1. LaSO [Cmce], +1.5% uniaxial strain along [100], other dimensions held: MACE-MPA-0 (machine-learned potential) ΔE vs. the undeformed cell 1.566 meV atom⁻¹, uniaxial stress (tension positive) 1.741 GPa
2. Mn2AuZn [P4/mmm, no. 123], under uniaxial strain of -2.25% in the [001] direction: DFT (PBE) calculated band gap 0.00 eV
3. NaYAsBr [R3m]: HSE06 hybrid DFT calculated band gap 2.72 eV
4. GdRu2Ge2 [I4/mmm, no. 139], using the GdFe2Ge2 cell parameters: DFT (PBEsol) avg. NN distance rNN 2.502 Å, ⟨dNN⟩ (Ru site, 4-fold coordination) 2.363 Å
5. anatase-type ZrO2, under uniaxial strain of +1.5% in the [001] direction: HSE06@PBE calculated direct gap Eg,dir 6.189 eV [measured: unstrained ZrO2 (monoclinic, P21/c): smallest direct gap = 5.3 eV (electron energy loss spectroscopy)]
6. ordered NiGe0.25Si0.75 [R3, no. 146], (0001) in-plane biaxial strain of +0.5%: DFT (PBEsol) N(E) within ~0.2 eV of EF 0.338 states/eV per atom, ΔE vs. the undeformed cell 0.473 meV atom⁻¹, average of the two in-plane principal stresses (tension taken as positive) 1.286 GPa
7. MnFeGaO4 [Imma, no. 74]: r2SCAN meta-GGA maximum local spin moment 4.390 Bohr magnetons
8. ordered WReS1.5Se2.5 [P3m1, no. 156]: DFT-LDA N(E) within ~0.4 eV of EF 0.438 states/eV per atom
9. SnSi4CGe4 [R3m, no. 160]: DFT (PBE) cell volume per atom 21.1 Å³ per atom
10. L10 CoNi [P4/mmm]: MEAM (force field) elastic stiffness c44 132.3 GPa, Poisson's ratio (Voigt–Reuss–Hill average) 0.298, polycrystalline longitudinal sound velocity 6.157 km s⁻¹, aggregate shear-wave velocity VS 3.305 km s⁻¹, Debye temperature from elastic constants 493.8 K
11. NiZn3Fe8O16 [Pmm2, no. 25]: r2SCAN meta-GGA magnetic moment per atom 0.07 μB per atom
12. Ba3ZrTi2O9 [Cmm2, no. 35], pressure: 5 GPa: DFT (PBEsol) electron effective mass m* 0.58 m0